Simulation summary

[r²SCAN] NaInS2 (R-3m): volume = 20.9 Å³/atom; vs experiment: volume = 20.76 Å³/atom (diffraction)
[GGA-PBEsol] marcasite-type RuP2 (Pnnm), neutral P vacancy, 24-atom cell, P-rich: ΔE_f = 3.78 eV
[GGA-PBEsol] In2GaTe2Se(11-20) slab (P3m1), 8.4 Å thick film: work function φ = 4.41 eV
[HSE] Pb4SnTe5(11-20) slab (R-3m), 9.1 Å thick film: computed energy band gap = 1.25 eV; vs experiment: Pb0.8Sn0.2Te (alloy, Fm-3m): band gap = 0.21 eV (300 K, p-type, near-surface region, from extrapolation of capacitance curve, electrolyte capacitance-voltage)
[PBE+D3(BJ)] Ga2PSb(100) slab (Pmn2_1), 8.3 Å thick film: electron affinity (EA) = 3.83 eV
[GGA-PBE] CdZrP2 (P3m1), Ti substituting for Zr, 1 in 9: computed energy separation between the highest filled and lowest empty states = 0.000 eV
[GGA-PBEsol] PbGe(11-20) slab (P3m1), 3.9 Å thick film: surface energy γ = 0.47 J/m2
[r2SCAN+rVV10] 1T-HfSe2 (P-3m1), sheet, 2 layers: electron affinity (EA) = 5.06 eV
[GGA-PBEsol] SnGeO4(001) slab (P-42_1m), 12.2 Å thick film: average distance from each atom to its closest neighbor = 1.933 angstrom, film thickness t from the outermost nuclear positions = 10.83 angstrom, shortest nearest-neighbor distance = 1.871 angstrom
[GGA-PBE] fcc Sn, neutral oxygen in an interstitial position (O_{i}), 27 atoms/cell: largest host-atom relaxation distance = 0.167 angstrom
[LDA] Pd2Ni5 (C2/m): volume = 11.4 Å³/atom
[GGA-PBEsol] SbSn2 (P2): E_form = 0.00 eV/atom
[PBE+D3(BJ)] InN (F-43m), (110) surface, 7.1 Å film: ionisation energy = 5.26 eV
[GGA-PBEsol] Cu4BiSb3S8 (Pm): volume = 20.3 Å³/atom
[GGA-PBEsol] SiO2 (P1), neutral O vacancy (site 1 of 8), 24-atom cell: computed largest gap near E_F = 4.729 eV, computed energy separation between the highest filled and lowest empty states = 4.729 eV; vs experiment: undoped SiO2 (amorphous, fused silica): band gap = 9.0 eV (298 K)
[GGA-PBEsol] EuS(110) slab (Fm-3m), 6.1 Å thick film: density of states within about 0.2 eV of the Fermi energy = 1.691 states/eV per atom, spin polarization around the Fermi energy = 99.97 %, maximum atom-resolved spin moment = 6.657 μB